Calculated properties

aluminum tantalum oxide (AlTaO4) in #115, at 3 gigapascals by SevenNet-0+D3(BJ) (machine-learned potential) -> mean atomic volume 9.6 Å³ per atom; vs expt.: AlTaO4 (C2/m) at ambient pressure: volume 11.73 Å³/atom (diffraction)
intermetallic NiMo in #10, lattice fixed to that of NiFe by WC -> calculated energy band gap 0.00 eV
Al2Ga2N3As in #6 by DFT (PBEsol) -> ΔH_f -0.58 eV/atom
Ni2Ir2SiGe3 in #6, at 12 gigapascals by DFT (PBEsol) (remark: doubtful: the k-mesh, or the interpolation on it, may be too coarse) -> D(E) averaged from about 0.2 eV below to about 0.2 eV above E_F 0.345 states/eV per atom
cobalt silicide (Co2Si) in #194, at 16 gigapascals by DFT (PBEsol) -> a-axis lattice constant 3.779 Å, c-axis length 4.721 Å, crystal density 8.300 g/cm^3, average nearest-neighbour interatomic distance 2.241 Å, mean first-shell distance ⟨R⟩ for the Co site 2.414 Å; vs expt.: Co2Si (α (orthorhombic), Pnma) at ambient pressure: density 7.42 g/cm³
tantalum oxide (Ta2O5) in #59, +2.25% (001) biaxial strain by DFT (PBEsol) -> E_strained − E_unstrained 22.67 meV/atom, mean in-plane stress (negative in compression) 11.38 GPa
intermetallic Ag2CuIn in #156, -1.5% (0001) biaxial strain by PET-MAD-S 1.6 (machine-learned potential) -> E_strained − E_unstrained 2.892 meV/atom, mean in-plane stress (negative in compression) -1.800 GPa
α-Ti in P63/mmc, +0.5% uniaxial strain along [1-100] by PET-OMAD-S (machine-learned potential) -> E_strained − E_unstrained 0.176 meV/atom, applied uniaxial stress (σ > 0 for tension) 0.715 GPa
potassium gold sulfide (KAu3S2) in #12, -2.25% equibiaxial strain in (001), other strain components zero by PBE+D3 (remark: doubtful) -> reciprocal of the direction-averaged inverse hole effective mass 0.352 m_0
cesium tungsten sulfide (CsW2S6) in #227 by PW91 (remark: doubtful) -> D(E) averaged from about 0.4 eV below to about 0.4 eV above E_F 0.472 states/eV per atom
cristobalite-type BPO4 in #82 by DFT (r2SCAN) -> ΔH_f -2.48 eV/atom
FeCo2PdB4 in Pm by PET-OMat-S (machine-learned potential) -> bulk elastic modulus 265 GPa